Simulation summary

1. κ-AlCFe3: DFT (PBE) volume per atom 10.5 Å³/atom
2. Sc3Si (Cmcm, #63): DFT (PBE) volume per atom 21.8 Å³/atom
3. As2AuTb (Cmce, #64): DFT (r2SCAN) volume per atom 20.5 Å³/atom
4. Ba3SrFe4O10 (C2): DFT (r2SCAN) net magnetization 0.00 μB/atom
5. B2Na2O9V2 (P-3, #147): DFT (r2SCAN) net magnetization 0.00 μB/atom
6. rock salt tin antimonide: r²SCAN+rVV10 theoretical density 6.99 g/cc, decomposition energy ΔEd (compound minus competing phases) 8 meV per atom, cohesive energy of the solid 3.10 eV atom⁻¹, Fermi-level density of states 0.38 per eV per atom [experimental value: density 6.94 g/cm³ (B1)]
7. HfSe4Ti (P2/m, #10): HSE06+D3 net magnetization 0.00 μB/atom
8. As2Cd2Eu (P-3m1, #164): DFT (r2SCAN) bulk modulus K 54 GPa [experimental value: bulk modulus 60 GPa (powder, room-temperature synchrotron XRD in neon to 34.6 GPa)]
9. strontium gallium tantalate (I4/m, #87): DFT (r2SCAN) computed VBM–CBM gap 4.61 eV
10. AlO4Os (Cmmm, #65): DFT (r2SCAN) largest local moment 1.04 μB, saturation magnetisation μ_0M_s 0.00 T, magnitude of the spin polarization at the Fermi level 0.0 %, energetic preference for ferromagnetism over the lowest-lying alternative ordering -41.4 meV per magnetic atom
11. L12 Ni3Sn (Pm-3m, #221): DFT (r2SCAN) theoretical density 9.76 g/cc, decomposition energy ΔEd (compound minus competing phases) 6 meV per atom, cohesive energy of the solid 4.43 eV atom⁻¹, Fermi-level density of states 0.53 per eV per atom
12. In5SbAs4 (Imm2): hybrid DFT (HSE06) computed smallest direct band-gap energy Eg,dir 0.07 eV
13. O6PoTi2 (P-31m, #162): r²SCAN+rVV10 theoretical density 6.27 g/cc, decomposition energy ΔEd (compound minus competing phases) 3 meV per atom, cohesive energy of the solid 5.90 eV atom⁻¹
14. Ba2HO3Sc (I4mm, #107): DFT (r2SCAN) bulk modulus K 81 GPa
15. CdCuF6K2 (P4/mmm, #123): DFT (r2SCAN) formation energy per atom -2.51 eV atom⁻¹
16. S3SeTb2 (Cc, #9): DFT (r2SCAN) volume per atom 21.1 Å³/atom
17. NbRe2Ta (Fm-3m, #225), nonmagnetic calculation: DFT (r2SCAN) volume per atom 16.2 Å³/atom
18. Cu3MoO6 (P1, #1): hybrid DFT (HSE06) computed VBM–CBM gap 2.76 eV
19. NaO6UV (P21/c, #14): DFT (r2SCAN) net magnetization 0.00 μB/atom
20. CeMo2O7 (P21/m): r²SCAN+U formation energy per atom -2.46 eV atom⁻¹
21. Ba4F8H2Se2 (I4/mmm, #139): r²SCAN+rVV10 volume per atom 19.8 Å³/atom
22. Nb2Co2In (P4/mbm): DFT (r2SCAN) theoretical density 8.99 g/cc, cohesive energy of the solid 5.04 eV atom⁻¹, Fermi-level density of states 0.40 per eV per atom
23. K2Li2PbO4 (P-1): DFT (r2SCAN) relative mass loss Δm/m0 for the first O2 release step 2.9 %
24. CrMn7O12 (C2/c, #15): r²SCAN+U formation energy per atom -2.07 eV atom⁻¹